Computed values

| crystal | symmetry | system | observed | theory | remark | result |
|---|---|---|---|---|---|---|
| monoclinic Fe3Ni7 | No. 12 | - | - | MEAM (force field) | - | modulus of rigidity (Hill average) 88.21 GPa; isotropic Young's modulus in the Voigt–Reuss–Hill (VRH) scheme 227.8 GPa; Poisson's ratio (Voigt–Reuss–Hill average) 0.291; polycrystalline longitudinal sound velocity 5.930 km s⁻¹; transverse elastic wave velocity in the polycrystal 3.220 km s⁻¹; Debye characteristic temperature from elastic data 476.8 K |
| tetragonal lead titanate | No. 99 | - | a = 3.899, c = 4.153 Å (tetragonal perovskite, 298 K), density = 7.94 g/cm³ | hybrid DFT (HSE06) | - | lattice constant a 3.807 Å; c 4.687 Å; crystal density 7.406 g cm⁻³; average nearest-neighbor distance 1.966 Å; shortest O–X distance (X in the first shell) 1.715 Å; maximum distance from O to its first-shell neighbors 1.974 Å |
| trigonal Hf4FeAl2O | No. 164 | - | - | SevenNet-0 (machine-learned potential) | - | volume 17.2 Å³ per atom |
| monoclinic Li2CoCrO4 | No. 12 | ε_[001] = +1.5%, uniaxial | - | PET-OMat-S (machine-learned potential) | - | volume 8.7 Å³ per atom |
| tetragonal YFe2GeP | No. 107 | - | - | DFT (PBEsol) | - | volume 14.4 Å³ per atom |
| perovskite potassium tantalate | - | - | - | hybrid DFT (HSE06) | doubtful | reciprocal of the direction-averaged inverse hole effective mass 1.397 m0 |
| Ti2Ru2CoCuAl2 | P-4m2 | - | - | DFT (PBEsol) | - | volume 13.2 Å³ per atom |
| CsOsF6 | R-3m | - | - | DFT (LDA) | - | lowest q = 0 optical phonon frequency ν_opt (minus sign if imaginary) -86.91 cm^-1 |
| monoclinic ordered Al0.25In0.75Br3 | No. 5 | under biaxial strain of +2.4% in the (100) plane, other dimensions fixed | - | sX-LDA | - | calculated smallest valence-to-conduction band gap at the same k-point 3.455 eV |
| orthorhombic VClBr3 | No. 31 | P = 1 GPa | - | DFT (LDA) | - | density of states within about 0.2 eV of the Fermi energy 0.912 states/eV per atom; spin polarization near EF 100 %; maximum spin magnetic moment on a single atom 1.045 Bohr magnetons |
| SnGePb8 | Imm2 | - | - | DFT (r2SCAN) | - | density of states within about 0.2 eV of the Fermi energy 0.231 states/eV per atom |
| monoclinic Cu2CdGeSe2Te2 | No. 5 | - | - | MACE-MPA-0 (machine-learned potential) | - | formation enthalpy -0.28 eV atom⁻¹ |
| monoclinic C14H8N2 | No. 4 | P = 1.5 GPa | - | DFT (LDA) | doubtful: this method may have relaxed the cell to another structure than the given one | calculated energy band gap 2.31 eV |
| cubic W4Ta3Mo9 | No. 221 | - | - | DFT (r2SCAN) | - | lattice constant a 6.363 Å; crystal density 13.80 g cm⁻³; average nearest-neighbor distance 2.748 Å; shortest Mo–X distance (X in the first shell) 2.740 Å; maximum distance from Mo to its first-shell neighbors 2.771 Å |
| monoclinic CoNiAuAgSn4 | No. 8 | - | - | PET-OMat-S (machine-learned potential) | - | formation enthalpy -0.12 eV atom⁻¹ |
| LiCoO2 | P63/mmc | - | LiCoO2 (R-3m): formation enthalpy = -678.1 kJ/mol (powder, 298 K, high-temperature oxide melt drop solution calorimetry) | mBEEF | - | formation enthalpy -1.84 eV atom⁻¹ |